Calculated properties

Calculations on a sheet of Hf2ZrS3Se3 in Cm (1 layer) with HSE06@PBE yield an ionization potential (IP) of 6.21 eV.

Calculations on a neutral Se self-interstitial in chalcopyrite CGSe in I-42d (32-atom cell, chemical potentials of the pure elements) with PET-OMAD-S+D3(BJ) (machine-learned potential) yield a ΔE<sub>f</sub> of 2.01 eV.

Calculations on an ordered Si<sub>0.5</sub>Ge<sub>0.5</sub>O<sub>2</sub>(100) slab in P2<sub>1</sub> (d<sub>slab</sub> = 4.3 Å) with GGA-PBE (remark: doubtful: it includes the strain energy of another functional's geometry) yield a surface energy per unit area of 0.49 J/m^2.

With BLYP, we obtain for a Hf substitutional on Zr in zirconium titanium silicide Zr<sub>3</sub>Ti<sub>2</sub>Si<sub>3</sub> in P6<sub>3</sub>/mcm (substituted fraction x = 1/12) a density of states within about 0.4 eV of the Fermi energy of 0.614 states/eV per atom.

Calculations on AgLiNbO<sub>6</sub>Ta in R3 with GGA-PBEsol yield a mean atomic volume of 11.5 A^3/atom.

Calculations on a calcium subnitride(11-20) slab in R-3m (d<sub>slab</sub> = 8.9 Å) with r²SCAN yield a work function of 2.27 eV. Experimentally, Ca2N (R-3m) has a work function of 3.5 eV (photoemission).

Calculations on an ordered Ga<sub>0.5</sub>Al<sub>0.5</sub>P(11-20) slab in R3m (d<sub>slab</sub> = 3.9 Å) with SevenNet-l3i5+D3(BJ) (machine-learned potential) yield a surface energy per unit area of 0.94 J/m^2.

With r²SCAN, we obtain for L21 FeRu<sub>2</sub>Sn a density of states within about 0.2 eV of the Fermi energy of 0.496 states/eV per atom, a Fermi-surface average of v<sub>F</sub> of 4.444 10⁵ m/s, a spin polarization ratio near the Fermi energy of 20.42 % and a largest atomic spin magnetic moment of 3.293 μB. As measured, it has an ordered moment of 3.16 μB (for Fe, 15 K, neutron powder diffraction).

Calculations on C<sub>2</sub>INb<sub>3</sub> in P-3m1 with PET-OMAD-S (machine-learned potential) yield an elastic stiffness coefficient c<sub>44</sub> of 103.1 GPa.

With GGA-PBEsol, we obtain for an Y substitutional on Zr in anatase-type zirconium(IV) oxide (substituted fraction x = 1/10) a substitutional energy of 2.84 eV.

With WC, we obtain for the cadmium indium gallium selenide CdInGaSe<sub>4</sub> in P222 a mean atomic volume of 26.8 A^3/atom.

With GGA-PBE, we obtain for ordered PbZr<sub>0.5</sub>Ti<sub>0.5</sub>O<sub>3</sub> in I4mm (remark: doubtful: it includes the strain energy of another functional's geometry) a ΔH<sub>mix</sub> relative to PbTiO<sub>3</sub> (P4mm) and PbZrO<sub>3</sub> (P4mm) of 7.119 meV atom⁻¹.

Calculations on Co<sub>3</sub>GeSi<sub>2</sub>Ti<sub>3</sub> in P31m with DFT-LDA yield a density of states within about 0.4 eV of the Fermi energy of 0.745 states/eV per atom.

With PBE+D3(BJ), we obtain for a two-dimensional (2D) nanosheet of ordered W<sub>0.5</sub>Mo<sub>0.5</sub>Se<sub>2</sub> in C2/m (1L) an ionization potential (IP) of 5.17 eV.

With PET-MAD-S 1.6 (machine-learned potential), we obtain for zinc germanium dinitride in P3m1 a mean atomic volume of 11.5 A^3/atom. When ZnGeN2 (Pna21) is measured, the volume is 11.40 Å³/atom (diffraction).

With vdW-DF-C09, we obtain for a (110)-cut slab of nickel monoaluminide (approx. thickness 14 Å, Fe instead of the outermost Al) a work function of 4.51 eV.